{"formula": "spinel cadmium thiochromite", "xc": "DFT-r2SCAN", "highest magnetic moment on any atom [μ_B]": 2.81, "saturation magnetization [T]": 0.51, "energy of the lowest non-ferromagnetic order relative to the ferromagnetic state [meV per magnetic atom]": 13, "measured": "ordered moment 3 μB (normal cubic spinel, single crystal, for Cr, 2 K, SQUID magnetometry), saturation moment per atom 0.8571 μB"}